SrZrTeO6 [P312, #149], under 3 GPa pressure by TPSS => atomic volume 15 Å3/atom
ordered YTa0.5Nb0.5Pb [P-4m2, #115] by MS1 => atomic volume 24 Å3/atom
SnAu2H8 [P-1, #2], uniaxial strain ε = -1.6% along [100] by rev-vdW-DF2 => atomic volume 11 Å3/atom
Cs2Se5 [C2/m] by revTPSS => atomic volume 35 Å3/atom
Sr2Co3O3S2 [Pbam] by PBEsol (remark: not the ground state) => atomic volume 13 Å3/atom
Ba2YZrO6 [C2/m], at 10 GPa by r²SCAN => atomic volume 15 Å3/atom
ordered TaCo6Al0.5Ga0.5 [I4/mmm, #139] by PET-OMat-S (machine-learned potential) => atomic volume 12 Å3/atom
ordered MgMnS1.5Te0.5 [R3m, #160] by PBEsol => atomic volume 24 Å3/atom
NbAg3 [P4/nmm, #129], uniaxial strain ε = -1.5% along [001] by r²SCAN => atomic volume 17 Å3/atom
AlMo [I41/amd] by r2SCAN+SOC => atomic volume 15 Å3/atom
C10H2Cl2O2S2 [P21/c], at 8 GPa by rVV10 => atomic volume 11 Å3/atom; vs experiment: C10H2Cl2O2S2 (P21/c) at ambient pressure: volume = 14.55 Å³/atom (100 K, diffraction)
Rh5Al3 [Cmmm, #65], (010)-plane biaxial strain: -1% by PBEsol => atomic volume 13 Å3/atom
SrPbCu4O6 [C2/m, #12], uniaxial strain ε = -3% along [100] by r²SCAN => atomic volume 13 Å3/atom
Zr3WSe8 [R-3m, #166] by r2SCAN+rVV10 => atomic volume 25 Å3/atom
Rb3TcO4 [I-42m, #121], uniaxial strain ε = +2% along [100] by HSE06 => atomic volume 22 Å3/atom
Rh3Ni2 [R-3m, #166] by r²SCAN => atomic volume 13 Å3/atom